Simulation summary

Mg6Bi2N (space group Fm-3m)
functional: HSE06
remark: without LO-TO splitting
highest optical phonon frequency at Γ: 405 cm^-1

CoPtCu10 (space group C2/m)
functional: r2SCAN
remark: without LO-TO splitting
highest optical phonon frequency at Γ: 259 cm^-1

NbVIr2O8 (space group Immm)
functional: SevenNet-0 (machine-learned potential)
remark: without LO-TO splitting
highest optical phonon frequency at Γ: 690 cm^-1

CdAg$_{2}$SiSe$_{2}$Te$_{2}$ (space group C2)
functional: SevenNet-0+D3(BJ) (machine-learned potential)
remark: without LO-TO splitting
highest optical phonon frequency at Γ: 410 cm^-1

Zn$_{3}$MgS$_{2}$Te$_{2}$ (space group C2), under uniaxial strain of +1.6% in the [100] direction, other dimensions fixed
functional: PET-OMat-S (machine-learned potential)
remark: without LO-TO splitting
highest optical phonon frequency at Γ: 326 cm^-1

RbLiCdSe2 (space group I-4m2)
functional: PBEsol
remark: without LO-TO splitting
highest optical phonon frequency at Γ: 310 cm^-1

TaNbCo3Ag (space group R3m), on the lattice of TaNbCo3Cu
functional: SevenNet-l3i5 (machine-learned potential)
remark: without LO-TO splitting
highest optical phonon frequency at Γ: 402 cm^-1

OsBeSi (space group I4mm)
functional: r2SCAN
remark: without LO-TO splitting
highest optical phonon frequency at Γ: 587 cm^-1

In$_{2}$Al$_{2}$YLa (space group P$\bar{3}$m1)
functional: r2SCAN
remark: without LO-TO splitting
highest optical phonon frequency at Γ: 285 cm^-1

B$_{2}$NP (space group Pmn2$_{1}$)
functional: r2SCAN
remark: without LO-TO splitting
highest optical phonon frequency at Γ: 991 cm^-1

cubic BaF2 (space group Fm-3m)
functional: PET-OMat-S (machine-learned potential)
remark: without LO-TO splitting
highest optical phonon frequency at Γ: 236 cm^-1
measured: highest zone-centre phonon = 240.9 cm⁻¹ (fluorite, single crystal, 300 K, Raman spectroscopy)

GaTi$_{2}$Ge$_{3}$ (space group Amm2)
functional: r2SCAN
remark: without LO-TO splitting
highest optical phonon frequency at Γ: 296 cm^-1

Co$_{3}$VS$_{4}$ (space group P$\bar{4}$3m)
functional: PET-OMat-S (machine-learned potential)
remark: without LO-TO splitting
highest optical phonon frequency at Γ: 451 cm^-1

CsRb3H4Po4 (space group Imm2)
functional: r2SCAN
remark: without LO-TO splitting
highest optical phonon frequency at Γ: 4248 cm^-1

PdV$_{5}$ (space group Cmmm)
functional: HSE06
remark: without LO-TO splitting
highest optical phonon frequency at Γ: 303 cm^-1

Pd$_{2}$V (space group Immm), under uniaxial strain of -2.4% in the [001] direction, other dimensions fixed
functional: PET-MAD-S 1.6 (machine-learned potential)
remark: without LO-TO splitting
highest optical phonon frequency at Γ: 242 cm^-1

Sr$_{2}$TeI$_{2}$ (space group P$\bar{3}$m1)
functional: LDA
remark: without LO-TO splitting
highest optical phonon frequency at Γ: 156 cm^-1

La$_{4}$N$_{2}$Te$_{3}$ (space group C2/c), fixed La$_{4}$N$_{2}$Se$_{3}$ cell
functional: r2SCAN
remark: without LO-TO splitting
highest optical phonon frequency at Γ: 533 cm^-1

CdSr$_{2}$H$_{6}$ (space group Fm$\bar{3}$m)
functional: PET-OMAD-S (machine-learned potential)
remark: without LO-TO splitting
highest optical phonon frequency at Γ: 1248 cm^-1

Cd2SnS2Te (space group P3m1)
functional: PBEsol
remark: without LO-TO splitting
highest optical phonon frequency at Γ: 225 cm^-1

Al$_{2}$Ga$_{2}$P$_{3}$Sb (space group R3m)
functional: PET-OMat-S (machine-learned potential)
remark: without LO-TO splitting
highest optical phonon frequency at Γ: 426 cm^-1

K2TiTeO6 (space group Fm-3m)
functional: PBEsol
remark: without LO-TO splitting
highest optical phonon frequency at Γ: 809 cm^-1

Ba4Y3LuO10 (space group Cm), -3% biaxial strain in the (010) plane, other dimensions held
functional: r2SCAN
remark: without LO-TO splitting
highest optical phonon frequency at Γ: 722 cm^-1

AcAlF6 (space group R-3m), at 8 GPa
functional: r2SCAN
remark: without LO-TO splitting
highest optical phonon frequency at Γ: 652 cm^-1

SnSe2 (space group R-3m), at 1.5 GPa
functional: vdW-DF-cx
remark: without LO-TO splitting
highest optical phonon frequency at Γ: 242 cm^-1

Sc2AlGaN4 (space group C2/m), +2.4% biaxial strain in the (001) plane
functional: PBEsol
remark: without LO-TO splitting
highest optical phonon frequency at Γ: 650 cm^-1

Sc$_{2}$SeS (space group R3m)
functional: PBEsol
remark: without LO-TO splitting
highest optical phonon frequency at Γ: 303 cm^-1

PdMoW$_{2}$ (space group P4/mmm)
functional: PBEsol
remark: without LO-TO splitting
highest optical phonon frequency at Γ: 247 cm^-1

NaSbSe2 (space group R-3m)
functional: PET-OMat-S (machine-learned potential)
remark: without LO-TO splitting
highest optical phonon frequency at Γ: 181 cm^-1

NiRu$_{5}$ (space group P$\bar{6}$m2)
functional: MACE-MPA-0 (machine-learned potential)
remark: without LO-TO splitting
highest optical phonon frequency at Γ: 234 cm^-1

Ag2CdI4 (space group P-42m)
functional: GFN1-xTB (tight binding)
remark: without LO-TO splitting
highest optical phonon frequency at Γ: 153 cm^-1

SnGa$_{3}$Ba (space group I4mm)
functional: PBEsol
remark: without LO-TO splitting
highest optical phonon frequency at Γ: 181 cm^-1